DFT results

TASK run on PbSrCs2Cl6 [#225], keeping the Cs2SrCdCl6 lattice finished: calculated smallest valence-to-conduction band gap at the same k-point = 5.899 eV
HSE06 hybrid DFT run on SnCsTeS2 [#1] finished: volume per atom = 38 Å3/atom
DFT-LDA run on Zn4HgSe4Te [#44] finished: volume per atom = 24 Å3/atom
r2SCAN+SOC run on Ag5H3F2 [#12] finished: calculated bandgap energy = 0.0 eV
r2SCAN meta-GGA run on GaIn2AlPSb3 [#6] finished: density of states within about 0.4 eV of the Fermi energy = 0.086 states/eV per atom, highest Gamma-point phonon wavenumber of the calculated cell = 344.1 cm⁻¹, energy of mixing ΔE_mix (reference states: In3GaPSb3 and Al3GaPSb3, both in space group Amm2) = 17.17 meV atom⁻¹
PET-OMat-S (machine-learned potential) run on FeBaO3 [#221], -0.75% isotropic strain within the (001) plane finished: lowest q = 0 optical phonon frequency ν_opt (minus sign if imaginary) = 167.6 cm⁻¹
HSE06+D3(BJ) run on 1T-ZrTe2 [P-3m1], +1% uniaxial strain along [11-20] (remark: without LO-TO splitting) finished: highest phonon wavenumber at q = 0 (without LO–TO splitting) = 240 cm⁻¹
LDA (VWN) run on germanium phosphide [#187] finished: calculated bandgap energy = 0.0 eV [experimental value: GeP (C2/m): band gap 0.9 eV]
PET-OMat-S (machine-learned potential) run on D019 InNi3, -2.4% uniaxial deformation along [1-100], cell otherwise fixed finished: lowest q = 0 optical phonon frequency ν_opt (minus sign if imaginary) = 86.25 cm⁻¹
DFT-LDA run on hexagonal zinc telluride [#186], +3% (11-20) biaxial strain, out-of-plane dimension fixed finished: calculated bandgap energy = 0.6 eV [experimental value: ZnTe (P63mc): band gap 2.3 eV (nanostructure, micro-photoluminescence of single nanowires at room temperature)]
r2SCAN meta-GGA run on Al4InSbAs4 [#160], -1% isotropic strain within the (11-20) plane (remark: without LO-TO splitting) finished: highest phonon wavenumber at q = 0 (without LO–TO splitting) = 387 cm⁻¹
EAM (force field) run on Ag2Au [#12] finished: volume per atom = 17 Å3/atom
HSE06 hybrid DFT run on MnBaCs2Br6 [#164] finished: volumetric mass density = 3.599 g/cm³, avg. NN distance rNN = 2.964 Å, cell parameter a = 8.001 Å, c-axis length = 7.801 Å, average distance from the Ba site to its 6 nearest neighbors = 3.186 Å
DFT-LDA run on Al5P2AsSb2 [R3m] finished: hole conductivity effective mass (directional harmonic mean) = 0.268 m_e
r2SCAN meta-GGA run on Tl4Hg2ClF3 [#21] finished: enthalpy of formation = -1.3 eV atom⁻¹
PET-OMat-S (machine-learned potential) run on Mg3SrSi2 [#224] finished: transverse acoustic velocity vT in polycrystalline form = 2.836 km/s, θD from elastic constants = 319.6 K
DFT (PBEsol) run on Al3Fe2Mn [#123], pressurized to 4 GPa finished: volumetric strain = -2.150 %
r2SCAN meta-GGA run on NbTlNa2O4 [#121], -1% isotropic strain within the (001) plane finished: strain along the (001) plane normal = 1.815 %
HSE06 hybrid DFT run on tetragonal diiron boride [#140], pressurized to 4 GPa finished: volume per atom = 9 Å3/atom [experimental value: Fe2B (I4/mcm) at ambient pressure: volume 9.24 Å³/atom (diffraction)]
DFT-LDA run on SbRuO3 [#161], keeping the SbCrO3 lattice finished: density of states within about 0.4 eV of the Fermi energy = 0.562 states/eV per atom
GW (G0W0@r2SCAN) run on Ga2TeSe [#187], uniaxially strained by -1.2% along [11-20] finished: calculated smallest valence-to-conduction band gap at the same k-point = 1.436 eV [experimental value: GaTe0.5Se0.5 (alloy, monoclinic, C2/m): band gap 1.8 eV (nanostructure, photoluminescence)]
r2SCAN meta-GGA run on CuNiIrBa [#160], +1.6% isotropic strain within the (0001) plane finished: volume per atom = 22 Å3/atom
DFT-LDA run on Ge3Se4O2 [#1] finished: volume per atom = 22 Å3/atom
r2SCAN meta-GGA run on SnSrF6 [#225] (remark: without LO-TO splitting) finished: highest phonon wavenumber at q = 0 (without LO–TO splitting) = 615 cm⁻¹